| crystal | space group | case | method | volume [Å3/atom] | experiment |
|---|---|---|---|---|---|
| AuAg2Te2 | C2/m | -2.4% biaxial strain in the (010) plane | PET-MAD-S 1.6 (machine-learned potential) | 24 | - |
| Hf2Ir2Co2InGa | P-4m2 | - | DFT-r2SCAN | 15 | - |
| MgSiO3 post-perovskite | Cmcm | at 3 GPa | DFT-PBEsol | 8 | MgSiO3 (Pbca) at ambient pressure: volume 10.43 Å³/atom (diffraction) |
| rock-salt HfN | Fm-3m | - | DFT-r2SCAN | 12 | volume 11.53 Å³/atom (diffraction) |
| CsSn2Br5 | I4/mcm | -3% uniaxial strain along [110] | DFT-PBEsol | 33 | unstrained CsSn2Br5 (I4/mcm): volume 34.36 Å³/atom (diffraction) |
| Sn$_{2}$NbTiAs$_{2}$ | P4mm | - | DFT-r2SCAN | 20 | - |
| Cd$_{2}$Mg$_{2}$S$_{3}$Se | R3m | - | DFT-r2SCAN | 25 | - |
| stannite Cu2ZnGeSe4 | I-42m | - | DFT (LDA) | 21 | volume 21.73 Å³/atom (diffraction) |
| Co7Ni2Cu | P3m1 | -1.2% uniaxial strain along [0001] | DFT-PBEsol | 10 | - |
| ordered NiGe$_{1.5}$Si$_{0.5}$ | Aem2 | pressure: 4.5 GPa | DFT-PBEsol | 14 | - |
| Ni$_{5}$PdTe$_{6}$Se$_{2}$ | R3m | +2% (0001) biaxial strain | DFT-PBEsol | 21 | - |
| RuWSc | Imma | - | MACE-MPA-0 (machine-learned potential) | 18 | - |
| Ti$_{4}$NO | I4$_{1}$md | - | DFT-r2SCAN | 12 | - |
| Ga$_{6}$InP$_{3}$As$_{4}$ | R3m | +3% (0001) biaxial strain | DFT-r2SCAN | 23 | - |
| Ag$_{3}$AsS$_{4}$ (silver thioarsenate) | Pmn2$_{1}$ | pressure: 0.5 GPa | DFT-r2SCAN | 22 | Ag3AsS4 (Pmn21) at ambient pressure: volume 22.33 Å³/atom (diffraction) |
| Sn$_{2}$Au$_{2}$Ce | I4/mmm | - | DFT (LDA) | 23 | - |